Simulation summary

[r2SCAN meta-GGA] Al2Nb2C3 (#12): average distance between Al and its 5 nearest neighbours = 2.151 Å
[HSE12] YIrPtSi2(100) slab (#129), 8.2 Å film: average DOS within approximately ±0.2 eV of the Fermi level = 0.381 states/eV per atom
[WC] Ta4AuC3 (#194) (remark: doubtful: it includes the strain energy of another functional's geometry): E_f = -0.60 eV/atom
[DFT-LDA] TiTaRu6 (#123): average DOS within approximately ±0.4 eV of the Fermi level = 1.171 states/eV per atom
[r2SCAN meta-GGA] Hf2MnPd9 (#123), scandium substituting for hafnium (ScHf), 1 in 4: average DOS within approximately ±0.4 eV of the Fermi level = 0.547 states/eV per atom, spin polarization near the Fermi level = -0.08 %, total magnetic moment per cell = 9.195 μ_B, maximum spin magnetic moment on a single atom = 4.351 μ_B
[r2SCAN meta-GGA] Sn2Te3 (#166), neutral boron interstitial (B_{i}), 35-atom cell: average DOS within approximately ±0.4 eV of the Fermi level = 0.442 states/eV per atom
[r2SCAN meta-GGA] Ru2Ni3AlSi4 (#65): average distance between Si and its 14 nearest neighbours = 2.643 Å
[r2SCAN meta-GGA] CrCo5As (#123), rhodium substituting for cobalt (RhCo) (12-fold site), 1 in 20 (remark: doubtful): a-axis length = 3.635 Å, c lattice constant = 6.309 Å, average bond length at the dopant site (12 nearest neighbors) = 2.539 Å, relative change in mean atomic volume = 1.968 %
[HISS+SOC] Pb4Cd2S3Se3(010) slab (#12), 18.5 Å film: CBM depth below vacuum = 4.17 eV
[PET-OMat-S (machine-learned potential)] ScRu2CoGa4 (R-3m), (11-20) surface, 4.2 Å film: specific surface energy = 1.22 J m-2
[DFT (PBEsol)] Fe2PdAl2B2(100) slab (#65), 7.2 Å film: specific surface energy = 2.76 J m-2
[vdW-DF2] LaIr4Se8 (#166), chlorine substituting for selenium (ClSe) (site 1 of 2), 1 in 16 (remark: doubtful: it includes the strain energy of another functional's geometry): substitution energy = -1.19 eV
[r2SCAN meta-GGA] SrAsF (#63): a-axis length = 4.249 Å, b-axis lattice constant = 13.93 Å, c lattice constant = 4.197 Å, calculated density = 4.853 g cm⁻³, mean NN distance = 2.474 Å, average distance between As and its 2 nearest neighbours = 2.462 Å
[r2SCAN meta-GGA] Sr2CaPd4Sb3 (P-4m2), neutral Sb vacancy (5-fold site), 30-atom cell: average DOS within approximately ±0.4 eV of the Fermi level = 0.435 states/eV per atom
[r2SCAN meta-GGA] Zr2Ag3(100) slab (#129), 3.5 Å film: specific surface energy = 1.67 J m-2
[r2SCAN meta-GGA] HfNb2Mo(110) slab (#123), 6.8 Å film: mean NN distance = 2.753 Å, distance between the top and bottom atomic planes of the slab = 4.535 Å, minimum interatomic distance = 2.667 Å
[r2SCAN meta-GGA] Y3CuZnAg (#139): bulk elastic modulus = 70 GPa
[DFT (PBEsol)] CaH2PbO2Br2 (#8), sulfur substituting for oxygen (SO) (3-fold site), 1 in 8: substitution energy = 3.04 eV
[DFT (PBEsol)] Mn2CoAl (#216), silver substituting for manganese (AgMn) (next to 4 Co and 4 Mn), 1 in 16 (remark: doubtful): substitution energy = 2.31 eV
[r2SCAN+D4] Au5In6Sb4 (#1): average DOS within approximately ±0.4 eV of the Fermi level = 0.356 states/eV per atom
[mBEEF] HfW2Fe9 (R-3m), neutral W vacancy, 36-atom cell, from the pure elements (remark: doubtful: it includes the strain energy of another functional's geometry): energy of formation = 2.66 eV
[HISS] Ti5Ru6Al (Immm), neutral Ru vacancy (next to 1 Al and 7 Ti), 24-atom cell (remark: doubtful: the average over energy may be far from the value at the Fermi level itself, and can even change the other way): average DOS within approximately ±0.4 eV of the Fermi level = 0.352 states/eV per atom
[PET-OMat-S (machine-learned potential)] Hf2CoN2 (#139): min. optical phonon freq. at Γ (imag. as negative) = 121.9 cm-1
[PET-MAD-S 1.6+D3(BJ) (machine-learned potential)] HgZn4S3Se2 (#44): min. optical phonon freq. at Γ (imag. as negative) = 23.04 cm-1
[optB88-vdW] Y6SbP2Se3 (#2), carbon substituting for phosphorus (CP), 1 in 6: average DOS within approximately ±0.4 eV of the Fermi level = 0.305 states/eV per atom
[HISS] Sc2InAlN4(110) slab (#99), 8.9 Å film: VBM depth below vacuum = 4.64 eV
[DFT (PBEsol)] LiO (#187): V/N = 8.2 Å³ per atom; vs measured: LiO (P63/mmc): volume 8.37 Å³/atom (diffraction)
[DFT (PBEsol)] SrSnGeO5 (#15), indium substituting for germanium (InGe), 1 in 4: total magnetic moment per cell = 1 μ_B, maximum spin magnetic moment on a single atom = 0.217 μ_B
[MS-B86bl] SrS3(100) slab (#41), 16.9 Å film (remark: doubtful: this method may have relaxed the cell to another structure than the given one): CBM depth below vacuum = 3.13 eV
[HSE06 hybrid DFT] Sc4GeS3(100) slab (#139), 7.8 Å film: E_vac − EF = 3.08 eV
[HSE06 hybrid DFT] HfCu8In3 (#156), neutral antisite hafnium on the copper sublattice (HfCu) (site 4 of 4), 36-atom cell, from the pure elements (remark: doubtful: it includes the strain energy of another functional's geometry): energy of formation = 1.76 eV
[DFT (PBEsol)] UH2O4 (#64): a-axis length = 4.184 Å, b-axis lattice constant = 10.15 Å, c lattice constant = 6.821 Å; vs measured: a = 4.242, b = 10.302, c = 6.868 Å (single crystal, single-crystal X-ray diffraction, on the paper's own axes)